{"compound": "rhombohedral ordered AlP0.5Sb0.5", "space_group": "R3m, rhombohedral", "system": "(11-20) facet, 10.3 Å film", "method": "WC", "calculated lowest direct band-gap energy E_dir [eV]": 0.811}
{"compound": "zinc-blende boron arsenide", "method": "DFT-PBE", "calculated lowest direct band-gap energy E_dir [eV]": 3.256, "observed": "smallest direct gap = 4.12 eV (zinc blende, 300 K, spectroscopic ellipsometry)"}
{"compound": "trigonal zinc silicon nitride", "space_group": "P3m1, trigonal", "method": "HSE06@PBE", "calculated lowest direct band-gap energy E_dir [eV]": 2.088}
{"compound": "SnSiC2", "space_group": "P3m1", "system": "(11-20) surface, 8.4 Å film", "method": "PBE0@PBE", "calculated lowest direct band-gap energy E_dir [eV]": 1.678}
{"compound": "orthorhombic In2YN3", "space_group": "Immm, orthorhombic", "system": "(010) facet, 9.7 Å film", "method": "vdW-DF-C09", "calculated lowest direct band-gap energy E_dir [eV]": 0.370}
{"compound": "tetragonal HfSi4C5", "space_group": "I-4, tetragonal", "system": "(100) facet, 10.6 Å film", "method": "r²SCANh", "remark": "doubtful: the step to a band edge, which was taken from another method's bands, may not hold here", "calculated lowest direct band-gap energy E_dir [eV]": 0.719}
{"compound": "ferroelectric orthorhombic hafnium oxide", "system": "(100) facet, 5.2 Å film", "method": "DFT-PBEsol", "calculated lowest direct band-gap energy E_dir [eV]": 4.140, "observed": "bulk HfO2 (phase not stated): smallest direct gap = 5.9 eV"}
{"compound": "Hf3ZrO8", "space_group": "Immm", "method": "DFT-PBE", "calculated lowest direct band-gap energy E_dir [eV]": 3.722}
{"compound": "ScYN2", "system": "(110)-oriented slab, about 10 Å thick ({100} on the underlying cubic axes), with In for the outermost Y", "method": "DFT-HSE06", "calculated lowest direct band-gap energy E_dir [eV]": 1.371}
{"compound": "tetragonal ordered Hf0.5Ti0.5O2", "space_group": "I-4m2, tetragonal", "system": "(100) facet, 7.8 Å film", "method": "DFT-HSE06", "calculated lowest direct band-gap energy E_dir [eV]": 4.844}
{"compound": "tetragonal SnPb4S4Se", "space_group": "I4mm, tetragonal", "system": "(100) facet, 6.4 Å film", "method": "HSEsol", "calculated lowest direct band-gap energy E_dir [eV]": 1.393}
{"compound": "rhombohedral Zn2HgCd2S5", "space_group": "R3m, rhombohedral", "system": "(11-20) facet, 8.0 Å film", "method": "DFT-PBEsol", "calculated lowest direct band-gap energy E_dir [eV]": 1.668}